First-principles data

According to PET-OMat-S (machine-learned potential), hexagonal cadmium telluride (remark: without LO-TO splitting) has a top optical phonon of 134 cm⁻¹. In the lab, CdTe (F-43m) shows a highest zone-centre phonon of 141 cm⁻¹ (Raman scattering). At the PBEsol level, orthorhombic ZrNbN$_2$ in Pmma, orthorhombic (remark: without LO-TO splitting) shows a top optical phonon of 666 cm⁻¹. At the r2SCAN level, monoclinic Na$_2$InScSeS$_3$ in Pm, monoclinic (remark: without LO-TO splitting) shows a top optical phonon of 310 cm⁻¹. At the HSE06 level, Ir3In2Al in P4/mmm (+1.2% biaxial strain in the (001) plane) (remark: without LO-TO splitting) shows a top optical phonon of 364 cm⁻¹. At the PBEsol level, tetragonal AgInTe$_2$ (silver indium telluride) in I-42m, tetragonal (under biaxial strain of +1% in the (110) plane, other dimensions fixed) (remark: without LO-TO splitting) shows a top optical phonon of 211 cm⁻¹. Experiment gives unstrained AgInTe2 (I-42d) a highest zone-centre phonon of 168 cm⁻¹ (far-infrared reflectivity). According to PET-OMat-S (machine-learned potential), cubic MnNi$_3$S$_4$ in P-43m, cubic (under biaxial strain of -2.25% in the (110) plane, other dimensions fixed) (remark: without LO-TO splitting) has a top optical phonon of 427 cm⁻¹. At the PBEsol level, rhombohedral TlAsF$_6$ (thallium hexafluoroarsenate) in R-3, rhombohedral (+3% biaxial strain parallel to (11-20)) (remark: without LO-TO splitting) shows a top optical phonon of 649 cm⁻¹. At the BLYP level, tetragonal RbCsCaH$_4$ in I4mm, tetragonal (remark: without LO-TO splitting) shows a top optical phonon of 964 cm⁻¹. At the HSE06 level, TaCoGe in P4/nmm (remark: without LO-TO splitting) shows a top optical phonon of 335 cm⁻¹. According to rev-vdW-DF2, Ag2GeTe2S in Cmc21 (remark: without LO-TO splitting) has a top optical phonon of 293 cm⁻¹. According to HISS, Zr2Co in I4/mcm (remark: without LO-TO splitting) has a top optical phonon of 215 cm⁻¹. According to r2SCAN+D3(BJ), tetragonal MgAl$_2$Se$_4$ in I-42m, tetragonal (+1.5% biaxial strain parallel to (001)) (remark: without LO-TO splitting) has a top optical phonon of 411 cm⁻¹. At the rVV10 level, monoclinic InSbSeTe$_2$ in C2/m, monoclinic (remark: without LO-TO splitting) shows a top optical phonon of 166 cm⁻¹. According to MACE-MPA-0 (machine-learned potential), trigonal Ru$_3$Ir$_2$Ag in P3m1, trigonal (remark: without LO-TO splitting) has a top optical phonon of 192 cm⁻¹. According to HSE06, tetragonal ZrCu$_5$Sb in P4/mmm, tetragonal (remark: without LO-TO splitting) has a top optical phonon of 211 cm⁻¹. According to PBEsol, orthorhombic Hf$_3$TiIr$_4$ in Imm2, orthorhombic (-1.5% biaxial strain parallel to (100)) (remark: without LO-TO splitting) has a top optical phonon of 236 cm⁻¹. At the r2SCAN level, monoclinic MgCdZnSe$_3$ in Cm, monoclinic (remark: without LO-TO splitting) shows a top optical phonon of 288 cm⁻¹. At the PET-OMat-S (machine-learned potential) level, MgVFe4 in F-43m (on the lattice of MgTiFe4) (remark: without LO-TO splitting) shows a top optical phonon of 358 cm⁻¹. At the PET-MAD-S 1.6 (machine-learned potential) level, stannite-type copper cadmium tin selenide (+1.5% axial strain in the [001] direction) (remark: without LO-TO splitting) shows a top optical phonon of 216 cm⁻¹. According to PET-MAD-S 1.6 (machine-learned potential), MgCd2STe2 in P3m1 (remark: without LO-TO splitting) has a top optical phonon of 279 cm⁻¹. According to rVV10, Ti3SSe5 in P3m1 (at 2 GPa) (remark: without LO-TO splitting) has a top optical phonon of 340 cm⁻¹. At the PBEsol level, Ge4SeTe3 in Cmmm (remark: without LO-TO splitting) shows a top optical phonon of 177 cm⁻¹. At the AM05 level, SnSe2 in I-42d (remark: without LO-TO splitting) shows a top optical phonon of 240 cm⁻¹. According to PBEsol, tetragonal BaMnGa$_2$Ge in P4/mmm, tetragonal (+1.2% biaxial strain parallel to (100)) (remark: without LO-TO splitting) has a top optical phonon of 328 cm⁻¹.